{"formula": "3R-YCuO2", "case": "temperature: 300", "xc": "Boltzmann equation in PET-MAD, on a structure that the potential relaxed and DFT didn't", "mean lattice thermal conductivity at 300 K by the Boltzmann equation in a learned potential [W/(m K)]": 21.58, "lattice thermal conductivity in its best direction at 300 K by the Boltzmann equation in a learned potential [W/(m K)]": 25.87, "lattice thermal conductivity in its worst direction at 300 K by the Boltzmann equation in a learned potential [W/(m K)]": 19.44, "ratio of the best direction's lattice thermal conductivity to the worst's at 300 K by the Boltzmann equation in a learned potential": 1.33, "mean lattice thermal conductivity with one isotope of each element at 300 K by the Boltzmann equation in a learned potential [W/(m K)]": 21.79, "mean width of the phonons, as a share of their frequency, at 300 K by the Boltzmann equation in a learned potential [%]": 1.63}
{"formula": "LaCuO2", "sg": "R-3m, No. 166", "case": "temperature: 300", "xc": "Boltzmann equation in PET-MAD, on a structure that the potential relaxed and DFT didn't", "mean lattice thermal conductivity at 300 K by the Boltzmann equation in a learned potential [W/(m K)]": 14.78, "lattice thermal conductivity in its best direction at 300 K by the Boltzmann equation in a learned potential [W/(m K)]": 16.04, "lattice thermal conductivity in its worst direction at 300 K by the Boltzmann equation in a learned potential [W/(m K)]": 14.15, "ratio of the best direction's lattice thermal conductivity to the worst's at 300 K by the Boltzmann equation in a learned potential": 1.13, "mean lattice thermal conductivity with one isotope of each element at 300 K by the Boltzmann equation in a learned potential [W/(m K)]": 14.83, "mean width of the phonons, as a share of their frequency, at 300 K by the Boltzmann equation in a learned potential [%]": 2.68}
{"formula": "NaLiAg6Ni2Pd2O12", "sg": "R3, No. 146", "case": "temperature: 300", "xc": "Boltzmann equation in PET-MAD, on a structure that the potential relaxed and DFT didn't", "mean lattice thermal conductivity at 300 K by the Boltzmann equation in a learned potential [W/(m K)]": 8.53, "lattice thermal conductivity in its best direction at 300 K by the Boltzmann equation in a learned potential [W/(m K)]": 9.86, "lattice thermal conductivity in its worst direction at 300 K by the Boltzmann equation in a learned potential [W/(m K)]": 7.86, "ratio of the best direction's lattice thermal conductivity to the worst's at 300 K by the Boltzmann equation in a learned potential": 1.25, "mean lattice thermal conductivity with one isotope of each element at 300 K by the Boltzmann equation in a learned potential [W/(m K)]": 8.74, "mean width of the phonons, as a share of their frequency, at 300 K by the Boltzmann equation in a learned potential [%]": 1.21}
{"formula": "Ni4AsPO8F2", "sg": "P21/c", "case": "temperature: 300", "xc": "Boltzmann equation in PET-OMat, on a structure that the potential relaxed and DFT didn't", "mean lattice thermal conductivity at 300 K by the Boltzmann equation in a learned potential [W/(m K)]": 3.00, "lattice thermal conductivity in its best direction at 300 K by the Boltzmann equation in a learned potential [W/(m K)]": 3.28, "lattice thermal conductivity in its worst direction at 300 K by the Boltzmann equation in a learned potential [W/(m K)]": 2.60, "ratio of the best direction's lattice thermal conductivity to the worst's at 300 K by the Boltzmann equation in a learned potential": 1.26, "mean lattice thermal conductivity with one isotope of each element at 300 K by the Boltzmann equation in a learned potential [W/(m K)]": 3.01, "mean width of the phonons, as a share of their frequency, at 300 K by the Boltzmann equation in a learned potential [%]": 2.30}
{"formula": "CoAlB2O6", "sg": "R-3, No. 148", "case": "temperature: 300", "xc": "Boltzmann equation in PET-MAD, on a structure that the potential relaxed and DFT didn't", "mean lattice thermal conductivity at 300 K by the Boltzmann equation in a learned potential [W/(m K)]": 46.74, "lattice thermal conductivity in its best direction at 300 K by the Boltzmann equation in a learned potential [W/(m K)]": 50.08, "lattice thermal conductivity in its worst direction at 300 K by the Boltzmann equation in a learned potential [W/(m K)]": 40.04, "ratio of the best direction's lattice thermal conductivity to the worst's at 300 K by the Boltzmann equation in a learned potential": 1.25, "mean lattice thermal conductivity with one isotope of each element at 300 K by the Boltzmann equation in a learned potential [W/(m K)]": 47.19, "mean width of the phonons, as a share of their frequency, at 300 K by the Boltzmann equation in a learned potential [%]": 0.51}
{"formula": "CsBa2Dy2Cd2As2O4F", "sg": "I4/mmm, No. 139", "case": "temperature: 300", "xc": "Boltzmann equation in PET-OMat, on a structure that the potential relaxed and DFT didn't", "mean lattice thermal conductivity at 300 K by the Boltzmann equation in a learned potential [W/(m K)]": 2.54, "lattice thermal conductivity in its best direction at 300 K by the Boltzmann equation in a learned potential [W/(m K)]": 3.23, "lattice thermal conductivity in its worst direction at 300 K by the Boltzmann equation in a learned potential [W/(m K)]": 1.17, "ratio of the best direction's lattice thermal conductivity to the worst's at 300 K by the Boltzmann equation in a learned potential": 2.77, "mean lattice thermal conductivity with one isotope of each element at 300 K by the Boltzmann equation in a learned potential [W/(m K)]": 2.55, "mean width of the phonons, as a share of their frequency, at 300 K by the Boltzmann equation in a learned potential [%]": 3.10}
{"formula": "CsSrBiO3", "sg": "P3, No. 143", "case": "temperature: 300", "xc": "Boltzmann equation in PET-MAD, on a structure that the potential relaxed and DFT didn't", "mean lattice thermal conductivity at 300 K by the Boltzmann equation in a learned potential [W/(m K)]": 1.28, "lattice thermal conductivity in its best direction at 300 K by the Boltzmann equation in a learned potential [W/(m K)]": 1.65, "lattice thermal conductivity in its worst direction at 300 K by the Boltzmann equation in a learned potential [W/(m K)]": 0.54, "ratio of the best direction's lattice thermal conductivity to the worst's at 300 K by the Boltzmann equation in a learned potential": 3.08, "mean lattice thermal conductivity with one isotope of each element at 300 K by the Boltzmann equation in a learned potential [W/(m K)]": 1.28, "mean width of the phonons, as a share of their frequency, at 300 K by the Boltzmann equation in a learned potential [%]": 4.70}
{"formula": "Cu2MoO4", "sg": "P2/c, No. 13", "case": "temperature: 300", "xc": "Boltzmann equation in PET-MAD, on a structure that the potential relaxed and DFT didn't", "mean lattice thermal conductivity at 300 K by the Boltzmann equation in a learned potential [W/(m K)]": 2.92, "lattice thermal conductivity in its best direction at 300 K by the Boltzmann equation in a learned potential [W/(m K)]": 6.21, "lattice thermal conductivity in its worst direction at 300 K by the Boltzmann equation in a learned potential [W/(m K)]": 0.72, "ratio of the best direction's lattice thermal conductivity to the worst's at 300 K by the Boltzmann equation in a learned potential": 8.65, "mean lattice thermal conductivity with one isotope of each element at 300 K by the Boltzmann equation in a learned potential [W/(m K)]": 2.94, "mean width of the phonons, as a share of their frequency, at 300 K by the Boltzmann equation in a learned potential [%]": 4.85}
{"formula": "LaY2Sc3O9", "sg": "P63cm", "case": "temperature: 300", "xc": "Boltzmann equation in PET-MAD, on a structure that the potential relaxed and DFT didn't", "mean lattice thermal conductivity at 300 K by the Boltzmann equation in a learned potential [W/(m K)]": 7.65, "lattice thermal conductivity in its best direction at 300 K by the Boltzmann equation in a learned potential [W/(m K)]": 8.28, "lattice thermal conductivity in its worst direction at 300 K by the Boltzmann equation in a learned potential [W/(m K)]": 7.34, "ratio of the best direction's lattice thermal conductivity to the worst's at 300 K by the Boltzmann equation in a learned potential": 1.13, "mean lattice thermal conductivity with one isotope of each element at 300 K by the Boltzmann equation in a learned potential [W/(m K)]": 7.69, "mean width of the phonons, as a share of their frequency, at 300 K by the Boltzmann equation in a learned potential [%]": 2.23}
{"formula": "TiPdPb", "sg": "F-43m, No. 216", "case": "temperature: 300", "xc": "Boltzmann equation in PET-MAD, on a structure that the potential relaxed and DFT didn't", "mean lattice thermal conductivity at 300 K by the Boltzmann equation in a learned potential [W/(m K)]": 10.71, "lattice thermal conductivity in its best direction at 300 K by the Boltzmann equation in a learned potential [W/(m K)]": 10.71, "lattice thermal conductivity in its worst direction at 300 K by the Boltzmann equation in a learned potential [W/(m K)]": 10.71, "ratio of the best direction's lattice thermal conductivity to the worst's at 300 K by the Boltzmann equation in a learned potential": 1.00, "mean lattice thermal conductivity with one isotope of each element at 300 K by the Boltzmann equation in a learned potential [W/(m K)]": 10.87, "mean width of the phonons, as a share of their frequency, at 300 K by the Boltzmann equation in a learned potential [%]": 0.90}
{"formula": "cadmium diarsenide", "sg": "I4_122, No. 98", "case": "temperature: 300", "xc": "Boltzmann equation in PET-MAD, on a structure that the potential relaxed and DFT didn't", "mean lattice thermal conductivity at 300 K by the Boltzmann equation in a learned potential [W/(m K)]": 3.10, "lattice thermal conductivity in its best direction at 300 K by the Boltzmann equation in a learned potential [W/(m K)]": 4.23, "lattice thermal conductivity in its worst direction at 300 K by the Boltzmann equation in a learned potential [W/(m K)]": 2.53, "ratio of the best direction's lattice thermal conductivity to the worst's at 300 K by the Boltzmann equation in a learned potential": 1.67, "mean lattice thermal conductivity with one isotope of each element at 300 K by the Boltzmann equation in a learned potential [W/(m K)]": 3.12, "mean width of the phonons, as a share of their frequency, at 300 K by the Boltzmann equation in a learned potential [%]": 1.94}
{"formula": "Zn3GeP2Se2", "sg": "P-4m2, No. 115", "case": "temperature: 300", "xc": "Boltzmann equation in PET-MAD, on a structure that the potential relaxed and DFT didn't", "mean lattice thermal conductivity at 300 K by the Boltzmann equation in a learned potential [W/(m K)]": 18.96, "lattice thermal conductivity in its best direction at 300 K by the Boltzmann equation in a learned potential [W/(m K)]": 21.15, "lattice thermal conductivity in its worst direction at 300 K by the Boltzmann equation in a learned potential [W/(m K)]": 14.58, "ratio of the best direction's lattice thermal conductivity to the worst's at 300 K by the Boltzmann equation in a learned potential": 1.45, "mean lattice thermal conductivity with one isotope of each element at 300 K by the Boltzmann equation in a learned potential [W/(m K)]": 20.28, "mean width of the phonons, as a share of their frequency, at 300 K by the Boltzmann equation in a learned potential [%]": 0.80}
{"formula": "cuprous aluminate", "sg": "P6_3/mmc, No. 194", "case": "temperature: 300, grain: 20", "xc": "Boltzmann equation in PET-MAD, on a structure that the potential relaxed and DFT didn't", "mean lattice thermal conductivity at 300 K by the Boltzmann equation in a learned potential [W/(m K)]": 61.31, "lattice thermal conductivity in its best direction at 300 K by the Boltzmann equation in a learned potential [W/(m K)]": 74.66, "lattice thermal conductivity in its worst direction at 300 K by the Boltzmann equation in a learned potential [W/(m K)]": 54.64, "ratio of the best direction's lattice thermal conductivity to the worst's at 300 K by the Boltzmann equation in a learned potential": 1.37, "mean lattice thermal conductivity with one isotope of each element at 300 K by the Boltzmann equation in a learned potential [W/(m K)]": 62.94, "mean width of the phonons, as a share of their frequency, at 300 K by the Boltzmann equation in a learned potential [%]": 1.34, "measured": "CuAlO2 (delafossite, R-3m): thermal conductivity 3.5 W/(m K) (298 K)"}
{"formula": "CaZn2P2", "sg": "P-3m1, No. 164", "case": "temperature: 300", "xc": "Boltzmann equation in PET-MAD, on a structure that the potential relaxed and DFT didn't", "mean lattice thermal conductivity at 300 K by the Boltzmann equation in a learned potential [W/(m K)]": 6.58, "lattice thermal conductivity in its best direction at 300 K by the Boltzmann equation in a learned potential [W/(m K)]": 7.23, "lattice thermal conductivity in its worst direction at 300 K by the Boltzmann equation in a learned potential [W/(m K)]": 5.28, "ratio of the best direction's lattice thermal conductivity to the worst's at 300 K by the Boltzmann equation in a learned potential": 1.37, "mean lattice thermal conductivity with one isotope of each element at 300 K by the Boltzmann equation in a learned potential [W/(m K)]": 6.85, "mean width of the phonons, as a share of their frequency, at 300 K by the Boltzmann equation in a learned potential [%]": 2.20, "measured": "thermal conductivity 3.3 W/(m K) (295 K, experimental lattice thermal conductivity)"}
{"formula": "Mg3BeTe4", "sg": "P-43m, No. 215", "case": "temperature: 300", "xc": "Boltzmann equation in PET-MAD, on a structure that the potential relaxed and DFT didn't", "mean lattice thermal conductivity at 300 K by the Boltzmann equation in a learned potential [W/(m K)]": 16.17, "lattice thermal conductivity in its best direction at 300 K by the Boltzmann equation in a learned potential [W/(m K)]": 16.17, "lattice thermal conductivity in its worst direction at 300 K by the Boltzmann equation in a learned potential [W/(m K)]": 16.17, "ratio of the best direction's lattice thermal conductivity to the worst's at 300 K by the Boltzmann equation in a learned potential": 1.00, "mean lattice thermal conductivity with one isotope of each element at 300 K by the Boltzmann equation in a learned potential [W/(m K)]": 17.72, "mean width of the phonons, as a share of their frequency, at 300 K by the Boltzmann equation in a learned potential [%]": 0.79}
{"formula": "delafossite copper indium oxide", "sg": "R-3m, No. 166", "case": "temperature: 300, grain: 50", "xc": "Boltzmann equation in PET-MAD, on a structure that the potential relaxed and DFT didn't", "mean lattice thermal conductivity at 300 K by the Boltzmann equation in a learned potential [W/(m K)]": 18.20, "lattice thermal conductivity in its best direction at 300 K by the Boltzmann equation in a learned potential [W/(m K)]": 25.13, "lattice thermal conductivity in its worst direction at 300 K by the Boltzmann equation in a learned potential [W/(m K)]": 14.73, "ratio of the best direction's lattice thermal conductivity to the worst's at 300 K by the Boltzmann equation in a learned potential": 1.71, "mean lattice thermal conductivity with one isotope of each element at 300 K by the Boltzmann equation in a learned potential [W/(m K)]": 18.58, "mean width of the phonons, as a share of their frequency, at 300 K by the Boltzmann equation in a learned potential [%]": 1.40}
{"formula": "InGaN2", "sg": "P-4m2, No. 115", "case": "temperature: 300", "xc": "Boltzmann equation in PET-MAD, on a structure that the potential relaxed and DFT didn't", "mean lattice thermal conductivity at 300 K by the Boltzmann equation in a learned potential [W/(m K)]": 93.82, "lattice thermal conductivity in its best direction at 300 K by the Boltzmann equation in a learned potential [W/(m K)]": 102.91, "lattice thermal conductivity in its worst direction at 300 K by the Boltzmann equation in a learned potential [W/(m K)]": 75.64, "ratio of the best direction's lattice thermal conductivity to the worst's at 300 K by the Boltzmann equation in a learned potential": 1.36, "mean lattice thermal conductivity with one isotope of each element at 300 K by the Boltzmann equation in a learned potential [W/(m K)]": 100.30, "mean width of the phonons, as a share of their frequency, at 300 K by the Boltzmann equation in a learned potential [%]": 0.30}
{"formula": "CuPdO2", "sg": "Pmmm, No. 47", "case": "temperature: 300", "xc": "Boltzmann equation in PET-MAD, on a structure that the potential relaxed and DFT didn't", "mean lattice thermal conductivity at 300 K by the Boltzmann equation in a learned potential [W/(m K)]": 41.34, "lattice thermal conductivity in its best direction at 300 K by the Boltzmann equation in a learned potential [W/(m K)]": 58.06, "lattice thermal conductivity in its worst direction at 300 K by the Boltzmann equation in a learned potential [W/(m K)]": 31.48, "ratio of the best direction's lattice thermal conductivity to the worst's at 300 K by the Boltzmann equation in a learned potential": 1.84, "mean lattice thermal conductivity with one isotope of each element at 300 K by the Boltzmann equation in a learned potential [W/(m K)]": 43.91, "mean width of the phonons, as a share of their frequency, at 300 K by the Boltzmann equation in a learned potential [%]": 0.86}
{"formula": "AuGaTe2", "sg": "Ibam, No. 72", "case": "temperature: 300", "xc": "Boltzmann equation in PET-MAD, on a structure that the potential relaxed and DFT didn't", "mean lattice thermal conductivity at 300 K by the Boltzmann equation in a learned potential [W/(m K)]": 1.34, "lattice thermal conductivity in its best direction at 300 K by the Boltzmann equation in a learned potential [W/(m K)]": 1.92, "lattice thermal conductivity in its worst direction at 300 K by the Boltzmann equation in a learned potential [W/(m K)]": 0.32, "ratio of the best direction's lattice thermal conductivity to the worst's at 300 K by the Boltzmann equation in a learned potential": 5.92, "mean lattice thermal conductivity with one isotope of each element at 300 K by the Boltzmann equation in a learned potential [W/(m K)]": 1.35, "mean width of the phonons, as a share of their frequency, at 300 K by the Boltzmann equation in a learned potential [%]": 5.63}
{"formula": "beta-GaAlO3", "case": "temperature: 300, grain: 20", "xc": "Boltzmann equation in PET-MAD, on a structure that the potential relaxed and DFT didn't", "mean lattice thermal conductivity at 300 K by the Boltzmann equation in a learned potential [W/(m K)]": 24.99, "lattice thermal conductivity in its best direction at 300 K by the Boltzmann equation in a learned potential [W/(m K)]": 33.75, "lattice thermal conductivity in its worst direction at 300 K by the Boltzmann equation in a learned potential [W/(m K)]": 18.18, "ratio of the best direction's lattice thermal conductivity to the worst's at 300 K by the Boltzmann equation in a learned potential": 1.86, "mean lattice thermal conductivity with one isotope of each element at 300 K by the Boltzmann equation in a learned potential [W/(m K)]": 25.35, "mean width of the phonons, as a share of their frequency, at 300 K by the Boltzmann equation in a learned potential [%]": 0.95}
{"formula": "lanthana", "sg": "P-3m1, No. 164", "case": "temperature: 300", "xc": "Boltzmann equation in PET-MAD, on a structure that the potential relaxed and DFT didn't", "mean lattice thermal conductivity at 300 K by the Boltzmann equation in a learned potential [W/(m K)]": 3.64, "lattice thermal conductivity in its best direction at 300 K by the Boltzmann equation in a learned potential [W/(m K)]": 3.88, "lattice thermal conductivity in its worst direction at 300 K by the Boltzmann equation in a learned potential [W/(m K)]": 3.17, "ratio of the best direction's lattice thermal conductivity to the worst's at 300 K by the Boltzmann equation in a learned potential": 1.23, "mean lattice thermal conductivity with one isotope of each element at 300 K by the Boltzmann equation in a learned potential [W/(m K)]": 3.65, "mean width of the phonons, as a share of their frequency, at 300 K by the Boltzmann equation in a learned potential [%]": 4.03}
{"formula": "BaCu2Ge2O7", "sg": "Pnma, No. 62", "case": "temperature: 300", "xc": "Boltzmann equation in PET-OMat, on a structure that the potential relaxed and DFT didn't", "mean lattice thermal conductivity at 300 K by the Boltzmann equation in a learned potential [W/(m K)]": 2.41, "lattice thermal conductivity in its best direction at 300 K by the Boltzmann equation in a learned potential [W/(m K)]": 2.96, "lattice thermal conductivity in its worst direction at 300 K by the Boltzmann equation in a learned potential [W/(m K)]": 1.77, "ratio of the best direction's lattice thermal conductivity to the worst's at 300 K by the Boltzmann equation in a learned potential": 1.67, "mean lattice thermal conductivity with one isotope of each element at 300 K by the Boltzmann equation in a learned potential [W/(m K)]": 2.42, "mean width of the phonons, as a share of their frequency, at 300 K by the Boltzmann equation in a learned potential [%]": 2.27}
{"formula": "MgZn2O3", "sg": "Imm2", "case": "temperature: 300", "xc": "Boltzmann equation in PET-MAD, on a structure that the potential relaxed and DFT didn't", "mean lattice thermal conductivity at 300 K by the Boltzmann equation in a learned potential [W/(m K)]": 35.46, "lattice thermal conductivity in its best direction at 300 K by the Boltzmann equation in a learned potential [W/(m K)]": 39.82, "lattice thermal conductivity in its worst direction at 300 K by the Boltzmann equation in a learned potential [W/(m K)]": 32.41, "ratio of the best direction's lattice thermal conductivity to the worst's at 300 K by the Boltzmann equation in a learned potential": 1.23, "mean lattice thermal conductivity with one isotope of each element at 300 K by the Boltzmann equation in a learned potential [W/(m K)]": 38.30, "mean width of the phonons, as a share of their frequency, at 300 K by the Boltzmann equation in a learned potential [%]": 0.92}
{"formula": "CdInGaGeP4", "sg": "I-4", "case": "temperature: 300", "xc": "Boltzmann equation in PET-MAD, on a structure that the potential relaxed and DFT didn't", "mean lattice thermal conductivity at 300 K by the Boltzmann equation in a learned potential [W/(m K)]": 19.96, "lattice thermal conductivity in its best direction at 300 K by the Boltzmann equation in a learned potential [W/(m K)]": 20.83, "lattice thermal conductivity in its worst direction at 300 K by the Boltzmann equation in a learned potential [W/(m K)]": 18.21, "ratio of the best direction's lattice thermal conductivity to the worst's at 300 K by the Boltzmann equation in a learned potential": 1.14, "mean lattice thermal conductivity with one isotope of each element at 300 K by the Boltzmann equation in a learned potential [W/(m K)]": 20.84, "mean width of the phonons, as a share of their frequency, at 300 K by the Boltzmann equation in a learned potential [%]": 0.52}